Computed values

Formula & Symmetry & Case & Functional & Calculated smallest direct gap [eV] & measured \\
\hline
orthorhombic BaMgF$_4$ & Cmcm, No. 63 & (010) facet, 7.2 Å thick film & DFT (PBEsol) & 6.704 & bulk BaMgF4 (Cmc21): optical gap = 9.5 eV (absorption onset from transmission and excitation spectra) \\